Simulation summary

Al1 As1 Ga6 Sb6 [Imm2, No. 44]; PBEsol; bulk modulus K 54 GPa
In1 Si2 Sr1 Zn1 [Imm2, No. 44]; PET-OMAD-S (machine-learned potential); bulk modulus K 60 GPa
Sr2CaInC [P4/mmm]; HSE12s; bulk modulus K 33 GPa
O4 Sc1 V1 [Cmcm, No. 63]; PET-OMAD-S (machine-learned potential); bulk modulus K 84 GPa; vs experimental value: O4 Sc1 V1 (zircon, I41/amd): bulk modulus = 178 GPa (300 K, high-pressure powder XRD)
Al3 As2 Sb1 [P3m1, No. 156]; PET-MAD-S 1.6 (machine-learned potential); bulk modulus K 62 GPa
Cd2 Mg1 Te4 Zn1 [P$\bar{4}$2m, No. 111]; PET-OMAD-S (machine-learned potential); bulk modulus K 41 GPa
Ca3 Sn1 Te4 [I$\bar{4}$2m, No. 121]; PBEsol; bulk modulus K 27 GPa
Ag2 Ba1 Ga1 Sn1 [Imm2, No. 44]; PBEsol; bulk modulus K 57 GPa
Al1 Cu1 Ta2 [I4/mmm, No. 139]; PBEsol; bulk modulus K 179 GPa
Ag2 Ca1 S1 Se3 Si1 [P1, No. 1]; PBEsol (remark: doubtful: it relaxed to a cell whose proportions differ from the given one's by over 8%); bulk modulus K 42 GPa
As6 Ga5 In1 [P31m, No. 157]; PET-OMat-S (machine-learned potential); bulk modulus K 55 GPa
Ir3 Nb2 Pt3 [Fmmm, No. 69]; MACE-MPA-0 (machine-learned potential); bulk modulus K 321 GPa
Au2SbSn [Pm]; PBEsol; bulk modulus K 97 GPa
As2 Ga1 In4 P3 [Imm2, No. 44]; PBEsol; bulk modulus K 64 GPa
Al2 La2 Ni1 Zn3 [P3m1, No. 156]; PET-OMat-S (machine-learned potential); bulk modulus K 66 GPa
Co4 Hf1 V3 [Im$\bar{3}$m, No. 229]; PBEsol; bulk modulus K 205 GPa